DFT results

| Formula | Symmetry | Theory | Result | expt. |
|---|---|---|---|---|
| cubic MoO3 (molybdenum(VI) oxide) | No. 197 | r2SCAN+U | average volume per atom 13.4 Å3/atom | MoO3 (Pnma): volume 12.69 Å³/atom (diffraction) |
| monoclinic SrCoSb2S5 | No. 14 | r²SCAN | formation energy -0.81 eV per atom | - |
| orthorhombic Pd3TiO5 | No. 65 | HSE06 | computed bandgap energy 1.12 eV | - |
| orthorhombic Sr2LaCo3O8 | No. 57 | r2SCAN+U | max. atomic moment 2.74 Bohr magnetons; μ_0M_s 0.00 T; absolute value of the spin polarization at E_F 0.00 %; energy of the lowest non-ferromagnetic order relative to the ferromagnetic state -22 meV per magnetic atom | - |